Computed values

ordered PbS0.875Se0.125 in P2/m, no. 10 (-1.5% (001) biaxial strain) was studied in PBEsol, where its volume equals 25.7 Å³ per atom.

ordered Ta0.5Nb0.5C in P-6, no. 174 was studied in r2SCAN+rVV10, where its calculated band gap equals 0.00 eV.

Hf3TiN4 in Cmmm (-1% biaxial strain in the (100) plane) was studied in PBE, where its volume equals 11.1 Å³ per atom.

Mn2OS in R-3m, no. 166 (NM calculation) was studied in PBEsol, where its density equals 6.884 g/cm³ and its mean distance to the nearest neighbour equals 2.125 Å.

A 2D sheet of AlN was studied in r²SCAN, where its electron affinity equals 2.08 eV.

ordered InGa0.5Al0.5O3 in R3, no. 146 was studied in MACE-MPA-0 (machine-learned potential), where its volume equals 11.2 Å³ per atom.

Within rev-vdW-DF2, ordered PbS0.5Se0.25Te0.25 in Pm, no. 6 (+2.25% (100) biaxial strain) is found to have a longest distance from S to its first shell of neighbours of 3.223 Å and a strain normal to the (100) plane of -2.235 %.

Within PBE, CaPd2As2 in I4/mmm, no. 139 (+3% (001) biaxial strain) is found to have a lowest optical phonon at the zone centre (negative if imaginary) of -40.29 cm⁻¹.

Ga6N3P2As in P3m1, no. 156 was studied in r²SCAN, where its volume equals 16.0 Å³ per atom.

Within SevenNet-0 (machine-learned potential), LuPrSn6 in P4/mmm, no. 123 is found to have a lowest optical phonon at the zone centre (negative if imaginary) of 11.99 cm⁻¹.

Within PBEsol, TaSiC2 in P63mc, no. 186 is found to have a volume of 12.2 Å³ per atom.

Within PBE+U, Cr4MnO10 in C2/m, no. 12 is found to have a net magnetic moment of 0.73 μB per atom.

Within PBE, YGa4AlN6 in P3m1, no. 156 is found to have a volume of 12.6 Å³ per atom.

When Sn (I41/amd) is measured, the volume is 27.06 Å³/atom (298 K, diffraction). Within PBE, Sn in Cmce, no. 64 is found to have a volume of 28.0 Å³ per atom.

Within r²SCAN, ordered AgAl0.5Ga0.5S2 in I-4, no. 82 is found to have a hole mass (harmonic mean over directions) of 0.742 m_e, a shear modulus (Hill average) of 20.33 GPa, a Young's modulus (Hill average) of 55.57 GPa, an elastic constant C11 of 91.17 GPa and an elastic constant C12 of 60.75 GPa.

Within r²SCAN, CsLuS2O8 in C2/m, no. 12 (+0.5% (100) biaxial strain) is found to have a mean electron effective mass of 0.56 electron masses.